First-principles data

K2LiAlH6 [Fm-3m]; r²SCAN+D3(BJ)-ATM; volume: 11 Å³ per atom
La2PdCuGe2 [P-6m2]; PET-OMat-S (machine-learned potential); volume: 23 Å³ per atom
cubic Ca6TiS8 [Fm-3m]; PET-OMat-S (machine-learned potential); volume: 24 Å³ per atom
rhombohedral HgCd3S3Se [R3m]; SCAN; volume: 26 Å³ per atom
LiVF6 [Fm-3m]; DFT (PBEsol); volume: 14 Å³ per atom
LiMgLaPd2 [I-4m2], +1.6% uniaxial strain along [100]; r²SCAN+SOC; volume: 21 Å³ per atom
tetragonal Nb3Mo5 [P4mm]; DFT (PBEsol); volume: 16 Å³ per atom
hexagonal SiC (carborundum) [P-6m2], -1% uniaxial strain along [11-20]; r²SCAN+rVV10; volume: 14 Å³ per atom; vs experiment: unstrained SiC (51-layer polytype, R3m): volume 10.34 Å³/atom (diffraction)
tetragonal CdZn2STe2 [I-4m2]; HSE06 hybrid DFT; volume: 28 Å³ per atom
orthorhombic Na3PS4 (sodium tetrathiophosphate) [Pmn21]; HSE06 hybrid DFT; volume: 26 Å³ per atom; vs experiment: Na3PS4 (P-421c): volume 21.44 Å³/atom (300 K, diffraction)
tetragonal Cu2HgSnTe4 [I-42m]; rev-vdW-DF2; volume: 31 Å³ per atom
orthorhombic Pb3CdTe4 [Pmmm]; PET-OMAD-S (machine-learned potential); volume: 32 Å³ per atom
FePt2Sb [I4/mmm]; HSE06 hybrid DFT (remark: doubtful: it relaxed to a cell whose proportions differ from the given one's by over 8%); volume: 17 Å³ per atom
monoclinic ZnCdSn3O8 [Cm]; HSE06 hybrid DFT; volume: 13 Å³ per atom
NaO [P-6m2]; SG4; volume: 13 Å³ per atom; vs experiment: NaO (P-62m): volume 12.48 Å³/atom (diffraction)
rhombohedral MgSc2O [R3m]; SevenNet-l3i5 (machine-learned potential); volume: 17 Å³ per atom
tetragonal BaInAu2Zn [I-4m2]; MACE-MPA-0 (machine-learned potential); volume: 25 Å³ per atom
orthorhombic RhGeO4 [Cmmm], +2% uniaxial strain along [010]; DFT-LDA; volume: 10 Å³ per atom
triclinic Cu2HgGeTeSSe2 [P1]; HSE06 hybrid DFT; volume: 24 Å³ per atom
D022 NbGa3; r²SCAN+SOC; volume: 16 Å³ per atom; vs experiment: volume 15.69 Å³/atom (diffraction)
orthorhombic MgCdCu4O6 [Pmm2]; DFT (PBEsol); volume: 11 Å³ per atom
matlockite-type BaFCl [P4/nmm]; r²SCAN+D4; volume: 23 Å³ per atom; vs experiment: volume 23.25 Å³/atom (diffraction)
tetragonal MgAg2SnSe4 [P-42m]; r²SCAN+D3(BJ)-ATM; volume: 27 Å³ per atom
BaAu2Ga2 [I4/mmm]; HSE06 hybrid DFT; volume: 23 Å³ per atom
CsSrBi [P4/nmm]; PBE0+SOC; volume: 51 Å³ per atom
trigonal Sc2CH2 [P-3m1], -0.5% biaxial strain in the (0001) plane; r2SCAN meta-GGA; volume: 11 Å³ per atom
rhombohedral Ga2Al2BAs5 [R3m], +1% biaxial strain in the (10-10) plane; DFT (PBEsol); volume: 21 Å³ per atom
rhombohedral Hf3CN [R3m]; r²SCAN+D3(BJ)-ATM; volume: 14 Å³ per atom
orthorhombic ScNi4In [Cmmm]; HSE12s; volume: 14 Å³ per atom
monoclinic Lu3CuAg2O6 [C2/m]; r2SCAN meta-GGA; volume: 15 Å³ per atom
MgVGe [P4/nmm], at 6 GPa; HSEsol; volume: 15 Å³ per atom
Pb2Sn2SSe3 [Pmm2], +1.5% uniaxial strain along [010]; WC; volume: 28 Å³ per atom